Formula  Symmetry  Case  Method  Remark  Result  observed
InGaAlSb3  Cm  -  PET-MAD-S 1.6 (machine-learned potential)  -  incompressibility 47 GPa  -
ordered Hg0.25Zn0.75Te  Amm2, #38  -3% strain applied along the [010] axis  DFT-LDA  -  m_h* (harmonic average over directions) 0.152 m_e; energy relative to the unstrained structure 5.295 meV/atom; uniaxial tensile stress (negative in compression) -1.965 GPa  -
ordered Hf0.25Ti0.75S2  I-42m, #121  -  r2SCAN meta-GGA  -  calculated energy gap 0.52 eV  -
Pt3TeSe5  P31m, #157  +3% strain applied along the [11-20] axis  rev-vdW-DF2  -  DOS within ~0.2 eV of E_F 0.296 states/eV per atom; energy relative to the unstrained structure 6.635 meV/atom; uniaxial tensile stress (negative in compression) 3.452 GPa  -
Sc3InAl2N6  Cm, #8  (001) biaxial strain, ε = -0.75%  r2SCAN+D3(BJ)  -  electron effective mass m* 0.49 m_e  -
CsRbFCl  P4mm, #99  -  DFT (PBE)  -  mean atomic volume 35.7 A^3/atom  -
InGa2Al3Sb6  P31m, #157  -2.4% strain applied along the [0001] axis  DFT (PBE)  -  energy relative to the unstrained structure 5.490 meV/atom; uniaxial tensile stress (negative in compression) -2.249 GPa  -
AgNi2Sb  R-3m, #166  P = 4.5 GPa  r2SCAN meta-GGA  -  lattice parameter a 4.300 Å; c 21.70 Å; mass density 9.951 g/cm3; ⟨d_NN⟩ 2.542 Å; average distance from the Ni site to its first coordination shell 2.707 Å  -
In3PAs2  I-4m2, #119  (001)-plane biaxial strain: +3%, cell clamped out of plane  DFT (PBEsol)  -  energy relative to the unstrained structure 18.36 meV/atom; mean in-plane stress (negative in compression) 3.393 GPa  -
SnZnTe2  R3m, #160  -  optB86b-vdW  doubtful: the gap is so narrow that the bands may be inverted  electron effective mass m* 0.31 m_e  -
double perovskite Cs2NaScCl6  Fm-3m, #225  -  PET-MAD-S 1.6 (machine-learned potential)  -  incompressibility 23 GPa  -
CaAgAs  P-62m, #189  (0001) biaxial strain, ε = -0.8%  PET-MAD-S 1.6 (machine-learned potential)  without LO-TO splitting  highest optical phonon frequency at Γ 243 cm-1  -
CdHgZnTe3  P3m1, #156  -  PET-OMat-S+D3(BJ) (machine-learned potential)  -  elastic modulus C44 12.11 GPa; Hill-averaged Poisson ratio 0.346; aggregate compressional wave velocity V_P 3.049 km s⁻¹; v_t (polycrystal) 1.478 km s⁻¹; Debye temperature Θ_D from the average sound velocity 154.8 K  -
K2Hf2O5  Pnna  -1.5% biaxial strain in the (001) plane  DFT (PBEsol)  -  lattice parameter a 5.694 Å; b lattice parameter 10.48 Å; c 8.792 Å; mass density 6.519 g/cm3; ⟨d_NN⟩ 2.132 Å; minimum distance from K to its nearest neighbors 2.510 Å  -
BaPbTi2O6  P4mm  -  DFT (PBE)  -  mean atomic volume 13.5 A^3/atom  -
epsilon-FeSi  P213  -  DFT (PBEsol)  doubtful: the gap is so narrow that the bands may be crossed or inverted  calculated smallest direct gap 0.159 eV  smallest direct gap = 0.08 eV (single crystal, 4.2 K, infrared reflectivity and THz spectroscopy)
ScAuH2F2  R3m, #160  -  PBE+D3(BJ)  -  mass density 5.765 g/cm3; ⟨d_NN⟩ 1.929 Å; lattice parameter a 3.303 Å; c 25.78 Å; ⟨d⟩ from the Sc site to its 7 NNs 2.017 Å  -
SrNi2Ge2  I4/mmm  +3% uniaxial strain along [001]  revTPSS  -  DOS within ~0.2 eV of E_F 0.643 states/eV per atom  -
SnGeSi  Imm2, #44  -  r2SCAN meta-GGA  -  first-shell Sn bond distance (max.) 2.756 Å  -
WAg  Pm-3m, #221  P = 2 GPa  DFT (PBE)  -  mean atomic volume 16.4 A^3/atom  -
NiCuAl2  P4/mmm, #123  +3% strain applied along the [001] axis  r2SCAN meta-GGA  -  lowest optical phonon frequency at Γ (imaginary shown as negative) 151.7 cm-1  -
ordered W0.5Mo0.5N  P-3m1, #164  -  DFT (PBEsol)  -  DOS within ~0.4 eV of E_F 0.460 states/eV per atom; E − E(P-6m2 order, 12% unlike pairs) -2.599 meV/atom  -
ordered NbSe1.5Te0.5  -  2D sheet, strained +1% along both in-plane axes  r2SCAN meta-GGA  doubtful  workfunction 5.58 eV  -
HfZrTiN3  P-3m1, #164  P-3m1-ordered, unlike-pair fraction 0%  MACE-MPA-0 (machine-learned potential)  -  energy relative to the P3m1 ordering 6.937 meV/atom  -
CoNiSi2  P21  +2% uniaxial strain along [001]  DFT (PBE)  -  mean atomic volume 11.2 A^3/atom  -
Li2NbBiO6  R3  R3 order with 54% unlike pairs  MACE-MPA-0+D3(BJ) (machine-learned potential)  -  E − E(R3 order, 46% unlike pairs) 44.52 meV/atom  -
AuAlSSe  Cc, #9  constrained to the AgAlSSe lattice  DFT (PBEsol)  -  m_h* (harmonic average over directions) 0.592 m_e  -
Mn2Fe2PdNi3  Pmmm, #47  -1.5% strain applied along the [010] axis  DFT (PBE)  -  mean atomic volume 12.4 A^3/atom  -
WMo3S4Se4  Cm  -  PBE+D3(BJ)  -  m_h* (harmonic average over directions) 0.817 m_e  -
Ta4OsFe2Ir  R-3m  -3.6% uniaxial strain along [0001]  r2SCAN meta-GGA  -  magnetization M 0.51 Bohr magnetons per atom  -
Cd2ZnS3  I-4m2, #119  (001) biaxial strain, ε = +3%  AM05  -  energy relative to the unstrained structure 7.652 meV/atom; mean in-plane stress (negative in compression) 1.688 GPa  -
Ti8Al4CN3  P-3m1, #164  (0001) biaxial strain, ε = -1%  LAK  -  DOS within ~0.4 eV of E_F 0.408 states/eV per atom  -